F2 H1 Tl1 [R-3m], uniaxially strained by +1% along [0001]
functional: DFT (LDA)
theoretical electronic band gap: 3.63 eV

Cl4 F2 K2 Si1 [C2/m]
functional: WC
formation energy: -2.23 eV atom⁻¹

CaCO3 [Imm2]
functional: DFT-PBEsol
V/N: 11.7 Å^3/atom
experiment: CaCO3 (R-3c): volume = 12.27 Å³/atom (diffraction)

In1 S6 Sb2 Sc1 [R3m]
functional: rVV10
remark: without LO-TO splitting
highest optical phonon frequency at Γ: 310 1/cm

Ag1 Br3 Cl1 Cs1 Cu1 Tl1 [P1]
functional: DFT-PBEsol
V/N: 33.3 Å^3/atom

Hg3 Te5 Zn2 [I-4m2], uniaxially strained by +1.2% along [001]
functional: Stillinger-Weber (force field)
remark: without LO-TO splitting
highest optical phonon frequency at Γ: 258 1/cm

Al1 Cu1 Ta1 [P4/nmm]
functional: optB86b-vdW
density of states within about 0.2 eV of the Fermi energy: 0.527 states/eV per atom

La1 O6 Ta1 Ti1 [P-31c], +1% biaxial (0001) strain at constant perpendicular cell length
functional: DFT-r2SCAN
theoretical Eg (direct): 3.959 eV